According to PBEsol, HfZr2CN2 (P3m1) (+2.4% uniaxial strain along [0001]) has a D(E) averaged from about 0.2 eV below to about 0.2 eV above E_F of 0.281 states/eV per atom, a total energy per atom referenced to zero strain of 7.861 meV per atom and a tension-positive uniaxial stress of 8.810 GPa.

According to PW91, Fe6CoNi (Amm2) has a D(E) averaged from about 0.2 eV below to about 0.2 eV above E_F of 0.915 states/eV per atom, a spin polarization ratio near the Fermi energy of -42.08 % and a largest local magnetic moment (spin contribution) of 2.635 μB.

According to r2SCAN, Li4VH4 (I4/m) (remark: not the ground state) has a net magnetization of 0.3 μ_B/atom.

According to PBEsol, Na1 O3 Pd2 (#166) has a density of 5.401 g/cm³, an average distance from each atom to its closest neighbor of 2.084 Å, a lattice parameter along the a axis of 6.039 Å, a length of lattice vector c of 16.57 Å and a mean Na-site bond distance (CN = 6) of 2.463 Å.

At the PBE+D3(BJ) level, 1T-HfS2 (#164) shows a lattice parameter along the a axis of 3.598 Å, a length of lattice vector c of 5.755 Å, a density of 6.242 g/cm³, an average distance from each atom to its closest neighbor of 2.536 Å, a shortest S–neighbor distance in the first coordination shell of 2.536 Å and a maximum first-shell S–neighbour separation r_max of 2.536 Å. In the lab, it shows a = 3.63, c = 5.86 Å (1T layered) and a density of 6.03 g/cm³ (hexagonal, theoretical density).

According to PBE, Al7 As3 P1 Sb3 (#1) has an E_f of -0.3 eV/atom.

According to PBE+D3(BJ), Nb1 Se2 Ta2 Te4 (#8) (uniaxially strained by +1.5% along [001], zero transverse strain) has an average distance from each atom to its closest neighbor of 2.645 Å, a shortest Nb–neighbor distance in the first coordination shell of 2.557 Å and a maximum first-shell Nb–neighbour separation r_max of 3.181 Å.

According to PBEsol, CsCl-type NiAl has a density of 6.042 g/cm³, an average distance from each atom to its closest neighbor of 2.482 Å, a lattice parameter along the a axis of 2.866 Å and a mean Ni-site bond distance (CN = 8) of 2.482 Å. In the lab, it shows a density of 5.9 g/cm³ (B2) and a = 2.89 Å (β, CsCl type, 298 K).